Within DFT-PBEsol, In1 O3 Sc1 (R-3) is found to have a calculated minimum direct band gap of 3.454 eV.
Within HSE06@PBE, ordered Cd0.5Zn0.5S0.5Se0.5(11-20) (R3m) (t_film = 12.0 Å) is found to have a calculated minimum direct band gap of 2.351 eV. When Cd0.5Zn0.5S0.5Se0.5 (wurtzite, P63mc) is measured, the band gap is 2.45 eV (film, 300 K, optical transmission).
Within WC, Au2 Ge1 K2 Se4(001) (Fddd) (t_film = 11.8 Å) is found to have a calculated minimum direct band gap of 1.619 eV.
Within DFT-PBE, a sheet of ordered WS1.5Se0.5 (Cm) (layer count 3) is found to have a calculated minimum direct band gap of 0.873 eV.